Calculated properties

Neutral v_O (next to 2 Ge and 1 Mg) in Mg4Sn3Ge3O16 (P3m1) (26-atom simulation cell) was studied in DFT-PBEsol, where its calculated largest energy gap near the Fermi level equals 1.430 eV and its calculated E_gap (HOMO-LUMO) equals 1.430 eV.
Within DFT-HSE06, Nb_Cd in cadmium diarsenide (I4_122) (1-in-8 replacement) (remark: doubtful: the moment doesn't fit the electron count, so bands are partly filled on this k-mesh) is found to have a calculated largest energy gap near the Fermi level of 0.344 eV, a calculated E_gap (HOMO-LUMO) of 0.000 eV, a net spin magnetization integrated over the cell of 2 μ_B and a largest atomic spin magnetic moment of 1.383 μ_B. In experiments on undoped CdAs2 (I4122), the band gap is 1.0 eV (approximate value, crystalline).
Na_Rb in Cs3RbK2Bi2 (P3m1) (1-in-4 replacement) was studied in B3LYP, where its calculated largest energy gap near the Fermi level equals 0.846 eV and its calculated E_gap (HOMO-LUMO) equals 0.846 eV.
Within DFT-HSE06, neutral N_i in InGa6AlN8 (P3m1) (48-atom simulation cell) (remark: doubtful: the run may have ended in a false, metastable or unconverged electronic or spin state) is found to have a calculated largest energy gap near the Fermi level of 1.192 eV, a calculated E_gap (HOMO-LUMO) of 1.192 eV and a largest atomic spin magnetic moment of 0.368 μ_B.
B substituting for C in BaZnCO3F2 (P63/m) (16.7% B) was studied in HISS, where its calculated largest energy gap near the Fermi level equals 6.122 eV, its calculated E_gap (HOMO-LUMO) equals 1.974 eV, its net spin magnetization integrated over the cell equals 1 μ_B and its largest atomic spin magnetic moment equals 0.240 μ_B.
Sb_S in Li2PbSnS2Se2 (C2) (1-in-8 replacement) was studied in HSE12, where its calculated largest energy gap near the Fermi level equals 1.058 eV, its calculated E_gap (HOMO-LUMO) equals 1.058 eV, its net spin magnetization integrated over the cell equals 1 μ_B and its largest atomic spin magnetic moment equals 0.499 μ_B.
Cu_Sn in SnGeBi2Te5 (R3m) (1-in-4 replacement) was studied in DFT-HSE06, where its calculated largest energy gap near the Fermi level equals 0.477 eV and its calculated E_gap (HOMO-LUMO) equals 0.000 eV.
Within DFT-HSE06, Ga2S3 (Cm) is found to have a calculated largest energy gap near the Fermi level of 2.518 eV and a calculated E_gap (HOMO-LUMO) of 2.518 eV. In the lab, Ga2S3 (α) shows an optical gap of 3.42 eV (77 K).
As_Ta in KTO (Pm-3m) (doped with 12.5% arsenic) was studied in evGW@r2SCAN (remark: doubtful: the k-mesh, or the interpolation on it, may be too coarse), where its calculated largest energy gap near the Fermi level equals 3.457 eV and its calculated E_gap (HOMO-LUMO) equals 3.457 eV. When undoped KTaO3 (perovskite, Pm-3m) is measured, the band gap is 3.5 eV.
Neutral v_S (site 1 of 4) in Zn3S2Se (Pm) (24-atom simulation cell) was studied in HSE12, where its calculated largest energy gap near the Fermi level equals 2.414 eV and its calculated E_gap (HOMO-LUMO) equals 2.414 eV.
Within DFT-HSE06, neutral v_Ga (site 2 of 5) in Ga5Al3P2As6 (Pm) (32-atom simulation cell) is found to have a calculated largest energy gap near the Fermi level of 1.289 eV and a calculated E_gap (HOMO-LUMO) of 0.000 eV.
Neutral Te_Se (site 3 of 3) in ZnInGaSe3Te (P1) (35-atom simulation cell) was studied in evGW0@PBEsol, where its calculated largest energy gap near the Fermi level equals 1.869 eV and its calculated E_gap (HOMO-LUMO) equals 1.869 eV.
Within DFT (LDA), a neutral At interstitial in AlSeAt (C2/m) (36-atom cell) is found to have a calculated largest energy gap near the Fermi level of 0.346 eV and a calculated E_gap (HOMO-LUMO) of 0.134 eV.
Ge_As (site 3 of 6) in GaAl3B2As6 (P3m1) (1-in-24 replacement) was studied in DFT-r2SCAN, where its calculated largest energy gap near the Fermi level equals 0.211 eV.
Within r2SCAN+rVV10, neutral Cl_I in Cs2TeCl4I2 (I4/m) (36-atom simulation cell) is found to have a calculated largest energy gap near the Fermi level of 1.835 eV and a calculated E_gap (HOMO-LUMO) of 1.835 eV.
K4AgAuP2 (C2/m) was studied in DFT-HSE06, where its calculated largest energy gap near the Fermi level equals 1.642 eV and its calculated E_gap (HOMO-LUMO) equals 1.642 eV.
Within HISS, Er_Hf in 1T-hafnium disulphide (1-in-9 replacement) (remark: doubtful) is found to have a calculated largest energy gap near the Fermi level of 2.026 eV, a net spin magnetization integrated over the cell of 2.25 μ_B and a largest atomic spin magnetic moment of 2.996 μ_B. As measured, undoped HfS2 (CdI2-type layered hexagonal, P-3m1) has a band gap of 2.01 eV (single crystal, 300 K, optical absorption).
Within DFT-PBEsol, Pd substituting for Ga in Ga2S2Te (I41md) (1 in 12) is found to have a calculated largest energy gap near the Fermi level of 1.354 eV and a calculated E_gap (HOMO-LUMO) of 0.000 eV.
Neutral v_Ga (site 3 of 8) in Ga8P7As (Cm) (32-atom simulation cell) was studied in r2SCAN+rVV10, where its calculated largest energy gap near the Fermi level equals 1.500 eV and its calculated E_gap (HOMO-LUMO) equals 0.000 eV.
Zn_Ga in GaAl3As2Sb2 (P-4m2) (1-in-4 replacement) was studied in DFT-r2SCAN, where its calculated largest energy gap near the Fermi level equals 1.158 eV and its calculated E_gap (HOMO-LUMO) equals 0.000 eV.
Na_Mg in Mg6TiO8 (Fm-3m) (1-in-24 replacement) was studied in DFT-PBEsol, where its calculated largest energy gap near the Fermi level equals 3.604 eV and its calculated E_gap (HOMO-LUMO) equals 0.000 eV.
Within r2SCANh, AgAsO3 (R-3) is found to have a calculated largest energy gap near the Fermi level of 1.901 eV and a calculated E_gap (HOMO-LUMO) of 1.901 eV.
Within DFT (LDA), HgZn3S4 (P-43m) is found to have a calculated largest energy gap near the Fermi level of 1.065 eV and a calculated E_gap (HOMO-LUMO) of 1.065 eV.
Neutral P_Al (site 5 of 5) in InAl5P2Sb4 (P1) (36-atom simulation cell) was studied in r2SCAN+D3(BJ)-ATM, where its calculated largest energy gap near the Fermi level equals 0.854 eV and its calculated E_gap (HOMO-LUMO) equals 0.854 eV.
Within DFT-HSE06, F_O in Na2CdTiO4 (I-4) (1-in-16 replacement) is found to have a calculated largest energy gap near the Fermi level of 3.808 eV and a calculated E_gap (HOMO-LUMO) of 0.000 eV.
NbBr2I2 (Immm) was studied in rVV10, where its calculated largest energy gap near the Fermi level equals 0.754 eV and its calculated E_gap (HOMO-LUMO) equals 0.754 eV.
sodium azide (R-3m) was studied in DFT (LDA), where its calculated largest energy gap near the Fermi level equals 3.960 eV and its calculated E_gap (HOMO-LUMO) equals 3.960 eV.
Sn_Ge (next to 1 Al and 3 Ge) in AlGeP (P3m1) (1-in-8 replacement) was studied in DD-r2SCANH, where its calculated largest energy gap near the Fermi level equals 1.054 eV and its calculated E_gap (HOMO-LUMO) equals 1.054 eV.
Within DFT-HSE06, Rb substituting for K in KAgCl3 (C2/c) (1 in 6) (remark: doubtful: the cells may differ in a second way, such as a distortion that only some of them made, so their differences needn't come from the stated change) is found to have a calculated largest energy gap near the Fermi level of 3.331 eV and a calculated E_gap (HOMO-LUMO) of 0.452 eV.
As_Se in CsHg2InSe4 (I222) (1-in-16 replacement) was studied in DD-r2SCANH, where its calculated largest energy gap near the Fermi level equals 2.389 eV, its calculated E_gap (HOMO-LUMO) equals 2.389 eV, its net spin magnetization integrated over the cell equals 1 μ_B and its largest atomic spin magnetic moment equals 0.407 μ_B.
Sb_Te in Ag2ZnSiTe4 (I-4) (1-in-20 replacement) was studied in SCAN+rVV10, where its calculated largest energy gap near the Fermi level equals 0.759 eV and its calculated E_gap (HOMO-LUMO) equals 0.000 eV.
Neutral v_Pb in lead iron tantalate (Amm2) (30-atom simulation cell) was studied in DFT-HSE06 (remark: not the ground state), where its calculated largest energy gap near the Fermi level equals 0.970 eV, its calculated E_gap (HOMO-LUMO) equals 0.970 eV, its net spin magnetization integrated over the cell equals 13 μ_B and its largest atomic spin magnetic moment equals 4.104 μ_B.